rhombohedral ordered Ge1.5Si1.5N4 [R3]
functional: DFT-PBEsol
electron effective mass: 0.36 electron masses

chromatite (CaCrO4), ε_biax = -0.75% in the (001) plane
functional: DFT-PBE
electron effective mass: 1.39 electron masses

rock salt AgBr
functional: PW91
electron effective mass: 0.20 electron masses
measured: electron mass = 0.288 m_e (rocksalt, polaron mass, cyclotron resonance)

orthorhombic ordered RbSrCl1.5I1.5 [Pmmm]
functional: DFT-PBE
electron effective mass: 0.40 electron masses

trigonal AlGa2In3N6 [P31m]
functional: DFT-PBE
electron effective mass: 0.10 electron masses

monoclinic CuC5N3H4S [P21], ε_biax = -0.5% in the (001) plane
functional: PBE+D3(BJ)
remark: doubtful
electron effective mass: 6.48 electron masses

InGa3N4 [Amm2], -1.5% biaxial strain in the (010) plane
functional: GLLB-SC
electron effective mass: 0.13 electron masses

monoclinic ordered Hf0.5Zr0.5GeO4 [Cm]
functional: LDA+U
remark: doubtful
electron effective mass: 0.91 electron masses

ScFeCl6, sheet
functional: PW91
remark: doubtful
electron effective mass: 3.41 electron masses

Ge3Zr2TiO9 [Amm2]
functional: r²SCAN+rVV10
remark: doubtful
electron effective mass: 2.10 electron masses

orthorhombic K2O6TaV [Amm2], ε_biax = -2.25% in the (001) plane
functional: DFT-PBEsol
electron effective mass: 0.73 electron masses

tetragonal CaO7Sr2Ti2 [I4mm], +1.5% [001] uniaxial strain
functional: DFT-PBE
electron effective mass: 0.61 electron masses

monoclinic ordered Sn0.25Si0.25Ge0.5O2 [P2/m], under +1.12% shear between [001] and [010]
functional: r²SCAN+D3(BJ)
remark: doubtful: the differences between the cells may be largely numerical noise or rounding
electron effective mass: 0.26 electron masses

monoclinic Al2AsGaSb2 [Cm]
functional: DFT-PBEsol
electron effective mass: 0.18 electron masses

AsGa
functional: DFT-PBEsol
electron effective mass: 0.02 electron masses
measured: electron mass = 0.067 m_e (zinc blende, literature value)

monoclinic AlInO3 [Cm]
functional: DFT-PBEsol
electron effective mass: 0.26 electron masses

orthorhombic Br2F2Ti [Cmmm]
functional: PBE+D3(BJ)
remark: doubtful
electron effective mass: 1.49 electron masses

YSc2InN4 [I4/mmm], +6.75% shear strain between [110] and [001]
functional: r²SCAN+rVV10
electron effective mass: 0.35 electron masses

monoclinic Ce3O8Zr [C2/m], ε_biax = +1.5% in the (100) plane
functional: DFT-PBEsol
remark: doubtful
electron effective mass: 7.60 electron masses

tetragonal BaTe2 [I4/mcm]
functional: DFT-r2SCAN
electron effective mass: 0.39 electron masses

rhombohedral ordered In0.5Al0.5P0.5As0.5 [R3m]
functional: DFT-PBEsol
electron effective mass: 0.08 electron masses

rhombohedral GeMg2O6Ti [R3], ε_biax = +1% in the (0001) plane
functional: DFT-PBEsol
electron effective mass: 1.32 electron masses

MgPbO2 [P4mm]
functional: r²SCAN+rVV10
electron effective mass: 0.56 electron masses

cubic ordered Mg0.5Hg0.5In2S4 [F-43m], ε_biax = +4.5% in the (110) plane
functional: DFT-r2SCAN
electron effective mass: 0.10 electron masses

Sr2HfSnO6 [P4/mcc]
functional: DFT-PBEsol
electron effective mass: 0.45 electron masses

tetragonal InMgP2Rb [P-4m2]
functional: DFT-PBEsol
electron effective mass: 0.19 electron masses

monoclinic ordered LiTa0.5Nb0.5O3 [C2/c]
functional: DFT (LDA)
electron effective mass: 1.32 electron masses

trigonal ordered W0.5Mo0.5S0.5Te1.5 [P3m1], ε_biax = -2.4% in the (0001) plane
functional: DFT-r2SCAN
electron effective mass: 0.48 electron masses

trigonal ordered Sn0.5Si0.5C [P3m1]
functional: DFT-r2SCAN
electron effective mass: 0.33 electron masses

orthorhombic Bi2Se3 [Pnma], 1.5 GPa
functional: r²SCAN+rVV10
electron effective mass: 0.32 electron masses
measured: Bi2Se3 (R-3m) at ambient pressure: electron mass = 0.155 m_e

B2Te5 [I4/m]
functional: DFT-PBEsol
electron effective mass: 0.34 electron masses

TiSiC2 [P63mc], +3% biaxial strain in the (0001) plane, other dimensions held
functional: mBJ
electron effective mass: 0.47 electron masses